Calculated properties

| Compound | Space group | experiment | Functional | Remark | Cell volume per atom [Å³ per atom] |
|---|---|---|---|---|---|
| Ir3Nb | No. 194 | Ir3Nb (Pm-3m): volume 14.75 Å³/atom (diffraction) | rVV10+SOC | - | 15 |
| ScAsS3 | No. 11 | - | rVV10 | - | 22 |
| AuRa2O3 | No. 71 | - | PET-MAD-S 1.6 (machine-learned potential) | - | 20 |
| CuCo | No. 129 | - | MEAM (force field) | - | 12 |
| Ga3AlAuCu3Zr4 | No. 160 | - | r2SCAN+SOC | - | 18 |
| Ni2Cu2AuZr | No. 44 | - | r²SCAN | - | 13 |
| LiAuS2 | C2/m | - | AM05 | - | 19 |
| Sc4CSe3 | No. 65 | - | HISS | - | 18 |
| Pb3Li8 | No. 12 | Pb3Li8 (R-3m): volume 19.03 Å³/atom (diffraction) | r²SCAN | - | 19 |
| Al3Ni2Pt3 | No. 99 | - | EAM (force field) | doubtful: it relaxed to a cell whose proportions differ from the given one's by over 8% | 14 |
| CeSeF | No. 129 | - | SevenNet-0 (machine-learned potential) | - | 20 |
| WNb2Si2 | No. 127 | - | DFT-LDA | - | 15 |
| GaSrSi | No. 187 | - | r2SCAN+rVV10 | - | 24 |
| In3AlGa3P2As5 | Cm | - | GGA-PBEsol | - | 24 |
| rock salt BiY | - | - | r²SCAN | - | 32 |
| Zr3TiRh4 | P4/mmm | - | r²SCAN | - | 17 |
| Zr2CrTi3 | P63/mmc | - | HISS | - | 18 |
| Ta2Ge | No. 62 | - | PET-OMAD-S (machine-learned potential) | - | 17 |
| SnPbMgSe3 | No. 156 | - | GGA-PBEsol | - | 25 |
| Sc3C | No. 71 | - | HSEsol | - | 19 |
| CuRhTi | No. 63 | - | PET-OMat-S (machine-learned potential) | - | 14 |
| Ni4PdFe | No. 12 | - | EAM (force field) | - | 12 |
| Mn3TaTi2 | No. 123 | - | SevenNet-0 (machine-learned potential) | - | 14 |
| Ag6Rh2ScMg7 | No. 107 | - | HSE | - | 18 |
| LaAl2Sn2 | Fmmm | - | GGA-PBEsol | - | 24 |
| NiZnAu12Nb2 | No. 139 | - | GGA-PBEsol | - | 17 |
| In2Te | No. 63 | - | GGA-PBEsol | - | 30 |
| NiLi2Co6Zr6 | No. 71 | - | PET-OMat-S (machine-learned potential) | - | 16 |
| Sc2Se3 | No. 11 | - | r²SCAN | - | 25 |
| Bi3Pd4In | No. 44 | - | HSE | - | 22 |
| Rh3Cr | No. 221 | - | PET-OMat-S (machine-learned potential) | - | 14 |
| TaSrF7 | No. 11 | - | r²SCAN | - | 13 |